First-principles data

Al$_4$CuRh in I422, tetragonal / DFT-PBEsol / lattice constant a: 5.980 Å / lattice constant c: 4.998 Å
Al$_6$CoNiRu$_4$ in Cmmm, orthorhombic / DFT-PBEsol / lattice constant a: 4.115 Å / lattice constant b: 12.36 Å / lattice constant c: 5.987 Å / density: 7.461 g/cm³ / mean distance to the nearest neighbour: 2.518 Å / shortest distance between two atoms: 2.494 Å
Cu$_4$Pt in Immm, orthorhombic / DFT-PBE / lattice constant a: 2.704 Å / lattice constant b: 3.604 Å / lattice constant c: 13.16 Å / density: 11.63 g/cm³ / mean distance to the nearest neighbour: 2.557 Å / shortest distance between two atoms: 2.535 Å
ordered In$_{0.75}$Ga$_{0.25}$P in P1, triclinic, Ti$_{\mathrm{In}}$ (site 3 of 3), 1 in 12 / DFT-r2SCAN / lattice constant a: 4.067 Å / lattice constant b: 7.080 Å / lattice constant c: 7.095 Å / mean distance from the doped site to its 4 nearest neighbours: 2.439 Å / change in volume per atom: -0.746 %
Al$_6$NiPt$_3$ in P3m1, trigonal / DFT-PBEsol / lattice constant a: 4.156 Å / lattice constant c: 10.24 Å
MnP-type PtSi / DFT-PBE / lattice constant a: 5.657 Å / lattice constant b: 3.635 Å / lattice constant c: 5.978 Å [experiment: a = 5.577, b = 3.587, c = 5.916 Å (diffraction, on the paper's own axes)]
β-Ge$_3$N$_4$, C$_{\mathrm{N}}$ (site 2 of 2), 1 in 16 / DFT-PBEsol / lattice constant a: 8.115 Å / lattice constant c: 3.078 Å / mean distance from the doped site to its 3 nearest neighbours: 1.899 Å / change in volume per atom: 1.220 %
ordered InSb$_{0.75}$As$_{0.25}$ in P$\bar{4}$3m, cubic / DFT-PBEsol / lattice constant a: 6.417 Å
N$_3$Ti$_2$Zr in P$\bar{3}$m1, trigonal / DFT-PBE / lattice constant a: 3.094 Å / lattice constant c: 7.563 Å / density: 6.064 g/cm³ / mean distance to the nearest neighbour: 2.170 Å / shortest distance between two atoms: 2.152 Å
GaSeTeTl in R3m, rhombohedral / PBE+D3(BJ) / lattice constant a: 4.091 Å / lattice constant c: 24.57 Å / density: 6.726 g/cm³ / mean distance to the nearest neighbour: 2.664 Å / mean spacing of the layers: 8.188 Å
α-O$_5$V$_2$ in Pmmn, orthorhombic / PBE+D3(BJ) / lattice constant a: 3.551 Å / lattice constant b: 11.64 Å / lattice constant c: 4.356 Å [experiment: a = 11.512, b = 4.371, c = 3.564 Å (alpha, orthorhombic layered, Pmnm setting, X-ray diffraction, on the paper's own axes)]
Nb2VCN2 in I4/mmm / DFT-r2SCAN / lattice constant a: 3.061 Å / lattice constant c: 13.33 Å
6H-CSi / DFT-PBEsol / lattice constant a: 3.078 Å / lattice constant c: 15.10 Å [experiment: a = 3.082, c = 15.112 Å (6H)]
SbSBr in Pnma, Cl substituting for S, 1 in 8 / PBE+D3(BJ) / lattice constant a: 8.055 Å / lattice constant b: 4.000 Å / lattice constant c: 9.762 Å / mean distance from the doped site to its 3 nearest neighbours: 2.787 Å / change in volume per atom: 0.618 %
ordered Sn$_{0.5}$Si$_{1.5}$GeC in P3m1, trigonal, Ga$_{\mathrm{Sn}}$, 1 in 4 / DFT-r2SCAN / lattice constant a: 3.562 Å / lattice constant c: 12.07 Å / mean distance from the doped site to its 3 nearest neighbours: 2.083 Å / change in volume per atom: -2.284 %
ordered Sn$_{0.5}$Si$_{0.5}$O$_2$ in Cmmm, orthorhombic / DFT-PBEsol / lattice constant a: 6.271 Å / lattice constant b: 6.433 Å / lattice constant c: 2.955 Å / density: 5.873 g/cm³ / mean distance to the nearest neighbour: 1.836 Å / shortest distance between two atoms: 1.757 Å